| Compound | Space group | Case | Functional | Result | observed |
|---|---|---|---|---|---|
| SrCu2Ge | R-3m, no. 166 | - | SCAN | average DOS within approximately ±0.2 eV of the Fermi level 0.305 states/eV per atom; ⟨vF⟩ 7.390 10⁵ m/s | - |
| Heusler VFe2Ga | - | - | GGA-PBEsol | average DOS within approximately ±0.2 eV of the Fermi level 0.145 states/eV per atom; ⟨vF⟩ 2.117 10⁵ m/s | - |
| YAgCu | I4mm, no. 107 | - | r²SCAN-L | average DOS within approximately ±0.2 eV of the Fermi level 0.419 states/eV per atom; ⟨vF⟩ 5.591 10⁵ m/s | - |
| BaPdSi2 | R-3m | - | DFT-LDA | average DOS within approximately ±0.2 eV of the Fermi level 0.373 states/eV per atom; ⟨vF⟩ 5.460 10⁵ m/s | - |
| AgZr2Al | P4/mmm, no. 123 | constrained to the MgZr2Al lattice | BEEF-vdW | average DOS within approximately ±0.2 eV of the Fermi level 1.008 states/eV per atom; ⟨vF⟩ 3.461 10⁵ m/s | - |
| TaW2MoCo2 | Fmm2, no. 42 | - | GGA-PBEsol | average DOS within approximately ±0.2 eV of the Fermi level 0.937 states/eV per atom; Hill shear modulus 138.0 GPa; VRH-averaged elastic modulus E 357.7 GPa; free-carrier plasma energy averaged over all directions 3.306 eV; direction-averaged ρλ 12.74 10⁻¹⁶ Ω m²; VRH Poisson's ratio 0.296 | - |
| CdGaBiSe | R3m, no. 160 | - | GGA-PBEsol | average DOS within approximately ±0.2 eV of the Fermi level 0.036 states/eV per atom | - |
| beta-Sn | I41/amd | - | OFR2 | average DOS within approximately ±0.2 eV of the Fermi level 0.459 states/eV per atom; ⟨vF⟩ 12.71 10⁵ m/s | - |
| L21 Co2FeAl | - | -3% (001) biaxial strain, out-of-plane dimension fixed | GGA-PBEsol | average DOS within approximately ±0.2 eV of the Fermi level 0.324 states/eV per atom; ⟨vF⟩ 5.336 10⁵ m/s; spin polarization P close to the Fermi level 29.60 %; maximum spin magnetic moment on a single atom 2.659 μ_B; energy difference ΔE with respect to the unstrained lattice 30.96 meV per atom; half-trace of the in-plane stress tensor (compression negative) -16.04 GPa | CoFe0.5Al0.5 (Pm-3m): ordered moment = 2.68 μB (film, 10 nm, for Fe, 300 K, XMCD sum rules) |
| Sc2NiZn | Amm2, no. 38 | constrained to the Y2NiZn lattice | r²SCAN | average DOS within approximately ±0.2 eV of the Fermi level 0.995 states/eV per atom; ⟨vF⟩ 2.659 10⁵ m/s | - |
| Rh5Mg | Cmmm, no. 65 | - | SCAN+rVV10 | average DOS within approximately ±0.2 eV of the Fermi level 1.141 states/eV per atom | - |
| PbSiC3 | R-3m, no. 166 | - | optB88-vdW | average DOS within approximately ±0.2 eV of the Fermi level 0.115 states/eV per atom | - |